DFT results

## monoclinic PrSr2SbO6 (P21/c)
DFT-HSE06 results
remark: 4f levels left out
computed least direct gap: 5.65 eV

## trigonal Cu3NdS3 (P-31m)
DFT-HSE06 results
remark: 4f levels left out
computed least direct gap: 2.37 eV
computed band gap with spin-orbit coupling: 2.04 eV

## monoclinic GeSe2O6 (P21/c)
DFT-r2SCAN results
computed least direct gap: 4.73 eV
experimental value: band gap 5.27 eV (powder, optical diffuse reflectance)

## tetragonal BeCu2SiTe4 (I-42m)
r2SCAN+rVV10 results
computed least direct gap: 0.53 eV

## rhombohedral InZnAsS (R3m)
HSE06+D3 results
computed least direct gap: 0.96 eV
density: 5.07 g/cm³
energy above competing phases: 110 meV/atom

## Ag2TeS3 (Cc)
DFT-HSE06 results
computed least direct gap: 1.97 eV
computed band gap with spin-orbit coupling: 1.94 eV

## trigonal MgBaO2 (P3121)
DFT-HSE06 results
computed least direct gap: 4.88 eV
density: 4.76 g/cm³
energy above competing phases: 43 meV/atom

## rhombohedral magnesium zirconate (R3c)
DFT-HSE06 results
computed least direct gap: 6.53 eV
density: 4.75 g/cm³
energy above competing phases: 42 meV/atom

## trigonal Nb2Tl4O7 (P-3m1)
DFT-HSE06 results
computed least direct gap: 3.72 eV
computed band gap with spin-orbit coupling: 3.10 eV

## orthorhombic Be2MgSe3 (Cmc21)
DFT-HSE06 results
computed least direct gap: 4.44 eV

## tetragonal Hg2CuBS4 (I-4)
DFT-HSE06 results
computed least direct gap: 1.29 eV

## monoclinic gold(III) phosphate (C2/c)
DFT-HSE06 results
computed least direct gap: 3.56 eV

## orthorhombic PbCsPS4 (Pnma)
DFT-HSE06 results
computed least direct gap: 3.27 eV

## Rb2PO3 (C2/m)
DFT-HSE06 results
computed least direct gap: 5.85 eV

## orthorhombic GaZn2O2N (Cmc21)
DFT-HSE06 results
computed least direct gap: 2.62 eV

## scheelite-type lithium samarium molybdate (I-4)
DFT-HSE06 results
remark: 4f levels left out
computed least direct gap: 4.91 eV
computed band gap with spin-orbit coupling: 4.90 eV

## wollastonite-type calcium metagermanate
DFT-HSE06 results
computed least direct gap: 5.55 eV
computed band gap with spin-orbit coupling: 5.42 eV

## trigonal RaGe4O9 (P321)
DFT-HSE06 results
computed least direct gap: 5.02 eV
density: 5.74 g/cm³
energy above competing phases: -50 meV/atom

## chalcopyrite silver gallium sulfide (I-42d)
DFT-HSE06 results
computed least direct gap: 2.23 eV
density: 4.61 g/cm³
energy above competing phases: -91 meV/atom
experimental value: band gap 2.7 eV (chalcopyrite, 298 K), density 4.72 g/cm³ (chalcopyrite, X-ray)

## Cd5Al2Te8 (I-4m2)
DFT-HSE06 results
computed least direct gap: 1.89 eV
density: 5.32 g/cm³
energy above competing phases: 19 meV/atom

## BaSrZnWO6 (F-43m)
DFT-HSE06 results
computed least direct gap: 4.58 eV
computed band gap with spin-orbit coupling: 4.43 eV
experimental value: BaSrZnWO6 (Fm-3m): band gap 3.5 eV (powder, 295 K, diffuse reflectance)

## monoclinic ordered MgSnAs1.5P0.5 (C2)
DFT-HSE06 results
computed least direct gap: 1.44 eV
density: 4.17 g/cm³
energy above competing phases: 2 meV/atom

## tetragonal In2LiPS2 (I-4m2)
DFT-HSE06 results
computed least direct gap: 2.16 eV

## orthorhombic InScTe3 (Cmc21)
DFT-HSE06 results
computed least direct gap: 1.39 eV
computed band gap with spin-orbit coupling: 0.96 eV